First-principles data

Compound; Symmetry; Case; Theory; Remark; Result; lab value
Ba3In2O6; I4/mmm; (101) surface, 12.3 Å film; rSCAN; doubtful: it includes the strain energy of another functional's geometry; surface energy γ 0.8 J/m²; -
IrMo; R-3m, #166; neutral Ir vacancy, 32-atom host supercell; DFT (PBEsol); -; density of electronic states g(E) within roughly 0.4 eV on either side of the Fermi level 0.860 states/eV per atom; -
MoWNbC3; Amm2, #38; -; PET-OMat-S (machine-learned potential); -; compression modulus 330 GPa; -
Sn4Pt; Ccce, #68; -; PET-OMat-S (machine-learned potential); -; volume 25 Å³ per atom; volume 23.39 Å³/atom (diffraction)